Calculated properties

DFT-HSE06 run on Li2CdSnS4 (space group #20) finished: computed smallest valence-to-conduction band separation at the same k-point = 3.18 eV, computed SOC-corrected band gap = 3.17 eV [experimental value: Li2CdSnS4 (Pmn21): band gap = 3.26 eV (powder, diffuse reflectance)]
DFT-r2SCAN run on ScCoNi (space group #74), point defect H_{i} finished: interstitial hydrogen binding energy = 0.01 eV, volume occupied by a single inserted H atom = 3.4 Å^3, change in total cell magnetisation on addition of one hydrogen atom = 0.51 μ_B, net magnetic moment reduction caused by one added H atom = -0.51 μ_B
DFT-HSE06 run on MgB12C2 (space group C2/c) finished: computed smallest valence-to-conduction band separation at the same k-point = 3.47 eV
HSE06 with spin-orbit coupling run on Cu2GaBTe4 (space group I-42m) finished: computed bandgap = 0.2 eV